DFT results

PET-OMat-S (machine-learned potential) gives AgInSn (space group Amm2) (remark: doubtful: it relaxed to a cell whose proportions differ from the given one's by over 8%) a softest optical mode frequency at q = 0 (negative if unstable) of 41.82 cm-1.
r²SCAN gives ZnAl2SeTe3 (space group P1) (ε_[001] = -2.25%, uniaxial) a largest Te–ligand distance in the first coordination shell of 2.655 Å and a mean strain normal to the load axis of 0.597 %.
optB86b-vdW predicts that RhCu (space group Amm2) has a cell volume per atom of 13 Å³/atom.
HISS gives Mg3Hf4Zr2N3 (space group P-1) (remark: doubtful) a mixing enthalpy with respect to C2/m MgZr2N and C2/m MgHf2N of -2.300 meV/atom.
GGA-PBEsol predicts that RbKCl2F2 (space group Cmcm) has a ΔH_f of -1.9 eV/atom.
GGA-PBEsol gives chalcopyrite CuAlS2 (space group I-42d) (+3% (110) biaxial strain) (remark: without LO-TO splitting) a highest optical phonon frequency at Γ of 420 cm-1. Experimentally, unstrained CuAlS2 (I-42d) has a highest zone-centre phonon of 446 cm⁻¹ (single crystal, 300 K, Raman scattering).
GGA-PBEsol predicts that Zr2TiCu (space group P4/mmm) has an average DOS within approximately ±0.2 eV of the Fermi level of 0.784 states/eV per atom, a mean carrier speed at the Fermi energy of 3.046 10⁵ m/s, a G_VRH of 46.71 GPa, a polycrystalline Young's modulus (Hill) of 123.7 GPa, a C11 of 182.6 GPa and a C12 of 64.49 GPa.
OFR2 predicts that TaNi5 (space group P-62m) (ε_[0001] = -4.5%, uniaxial) has a cell volume per atom of 11 Å³/atom.
PET-MAD-S 1.6 (machine-learned potential) gives Pb6S2Te3Se (space group Amm2) (remark: doubtful: the cell and its end members may not have kept one structure) a mixing enthalpy with respect to I4/mmm Pb3SSe2 and I4/mmm Pb3STe2 of 11.22 meV/atom.
HSE predicts that Rb2HfBr6 (space group Fm-3m) has a ΔH_f of -1.9 eV/atom.
DFT-LDA gives ZrRuCoSi2 (space group I-4m2) a ΔH_f of -0.8 eV/atom.
GGA-PBEsol predicts that BaLa (space group P-3m1) has a cell volume per atom of 44 Å³/atom.
PET-OMat-S (machine-learned potential) gives CoPtCu10 (space group C2/m) a compression modulus of 151 GPa.
r2SCAN+D3(BJ) gives AlBP2 (space group P-4m2) (ε_[110] = -1%, uniaxial) a cell volume per atom of 16 Å³/atom.
DD-PBE0 gives Li3MoO3F3 (space group R3) a computed band gap of 7.3 eV.
MS1 predicts that BaLaV2O5 (space group P4/mmm) (remark: doubtful: it includes the strain energy of another functional's geometry) has a ΔH_f of -2.8 eV/atom.